DFT results

We ran DFT-PBEsol on Mn₅CoPd₃Pt (P4mm, no. 99) and found that its density of states within about 0.2 eV of the Fermi level is 0.511 states/eV per atom, its spin polarisation near the Fermi level is 12.10 % and its largest spin moment on one atom is 3.932 μB. We ran DFT-HSE06 on YFeIrSi₂ (I4̄m2, no. 119) ((001)-plane biaxial strain: -2%) and found that its density of states within about 0.2 eV of the Fermi level is 0.294 states/eV per atom, its energy relative to the unstrained cell is 14.51 meV/atom and its mean in-plane stress, positive in tension is -7.631 GPa. We ran SG4 on LuPt2Al2 (P4/nmm) (+2% uniaxial strain along [110], other dimensions held) and found that its density of states within about 0.2 eV of the Fermi level is 0.467 states/eV per atom, its energy relative to the unstrained cell is 4.553 meV/atom and its uniaxial stress, positive in tension is 4.121 GPa. We ran DFT-r2SCAN on AgAlOSe (P4/nmm, no. 129) and found that its density of states within about 0.2 eV of the Fermi level is 0.120 states/eV per atom. We ran DFT (LDA) on NbFeIrNi (Pmmm, no. 47) ((001)-plane biaxial strain: -4.5%) and found that its density of states within about 0.2 eV of the Fermi level is 0.856 states/eV per atom, its mean Fermi velocity is 3.157 10⁵ m/s, its spin polarisation near the Fermi level is -10.73 % and its largest spin moment on one atom is 0.966 μB. We ran OFR2 on Ag8Cd (I4/mmm) and found that its density of states within about 0.2 eV of the Fermi level is 0.285 states/eV per atom. We ran DFT-PBEsol on Co₃Ag₇ (C2/m, no. 12) (cell parameters taken from Co₃Pt₇) and found that its density of states within about 0.2 eV of the Fermi level is 1.071 states/eV per atom, its spin polarisation near the Fermi level is -72.30 % and its largest spin moment on one atom is 1.663 μB. We ran optB88-vdW on YIrSi₃ (I4mm, no. 107) and found that its density of states within about 0.2 eV of the Fermi level is 0.288 states/eV per atom. We ran DFT-PBEsol on Ta₈Si (I4/mmm, no. 139) and found that its density of states within about 0.2 eV of the Fermi level is 0.889 states/eV per atom. We ran DFT-HSE06 on LuAg₂ (P6/mmm, no. 191) (cell parameters taken from LuIn₂) and found that its density of states within about 0.2 eV of the Fermi level is 0.613 states/eV per atom and its mean Fermi velocity is 6.355 10⁵ m/s. When titanium tritelluride (TiTe₃) (P2₁/m, no. 11) is calculated with HSE06+D3(BJ), the density of states within about 0.2 eV of the Fermi level is 0.218 states/eV per atom. When MnAl₂B₂ (P4/mbm, no. 127) is calculated with DFT-HSE06, the density of states within about 0.2 eV of the Fermi level is 0.229 states/eV per atom, the spin polarisation near the Fermi level is -32.90 % and the largest spin moment on one atom is 3.008 μB. When YZr₂N₃ (I4/mmm, no. 139) is calculated with AM05, the density of states within about 0.2 eV of the Fermi level is 0.268 states/eV per atom. When epsilon-tantalum mononitride (P6̄2m, no. 189) is calculated with DFT-r2SCAN, the density of states within about 0.2 eV of the Fermi level is 0.086 states/eV per atom and the energy relative to the WC type structure is -20.82 meV/atom. We ran DFT-r2SCAN on BaIrO₂ (Cmcm, no. 63) (under biaxial strain of +2% in the (010) plane, other dimensions fixed) and found that its density of states within about 0.2 eV of the Fermi level is 0.422 states/eV per atom and its mean in-plane stress, positive in tension is 3.724 GPa. When ZrIr2Co (P4/mmm) (-1.2% biaxial strain in the (100) plane) is calculated with DFT-PBEsol (remark: doubtful: the average over energy may be far from the value at the Fermi level itself, and can even change the other way), the density of states within about 0.2 eV of the Fermi level is 0.892 states/eV per atom. When Pb₂HgSeTe₂ (Imm2, no. 44) is calculated with DFT-HSE06, the density of states within about 0.2 eV of the Fermi level is 0.204 states/eV per atom. When hcp copper is calculated with r2SCAN+SOC, the density of states within about 0.2 eV of the Fermi level is 0.307 states/eV per atom. We ran LAK on TiCo2Al (P4/mmm) (on the lattice of TiRu2Al) (remark: doubtful) and found that its density of states within about 0.2 eV of the Fermi level is 0.456 states/eV per atom, its mean Fermi velocity is 4.007 10⁵ m/s, its spin polarisation near the Fermi level is 24.14 % and its largest spin moment on one atom is 1.309 μB. Experiment gives unstrained TiCo2Al (Fm-3m) an ordered moment of 0.35 μB (for Co). When Ca₅PdCu₄ (P4/mmm, no. 123) (cell parameters taken from Ca₅PdAg₄) is calculated with OFR2, the density of states within about 0.2 eV of the Fermi level is 0.612 states/eV per atom. We ran BLYP+SOC on MnCo₃ (P6₃/mmc, no. 194) ((0001)-plane biaxial strain: +2%) (remark: doubtful) and found that its density of states within about 0.2 eV of the Fermi level is 1.274 states/eV per atom, its largest spin moment on one atom is 1.995 μB and its largest orbital moment on one atom, in size is 0.030 μB. Experimentally, unstrained Co0.75Mn0.25 (alloy, Fm-3m) has an ordered moment of 0.6 μB (for Co, average moment). When 1T-HfTe2 (P-3m1) (+2.25% shear strain between [1-100] and [11-20]) is calculated with vdW-DF3-opt2, the density of states within about 0.2 eV of the Fermi level is 0.291 states/eV per atom, the mean Fermi velocity is 4.698 10⁵ m/s, the energy relative to the unstrained cell is 1.272 meV/atom and the shear stress is 0.700 GPa. When BaSrNi2Zn2Ge4 (C222) is calculated with SCAN+rVV10, the density of states within about 0.2 eV of the Fermi level is 0.468 states/eV per atom. We ran DFT-r2SCAN on ZrTa₃Zn₂ (Fmm2, no. 42) and found that its density of states within about 0.2 eV of the Fermi level is 0.770 states/eV per atom.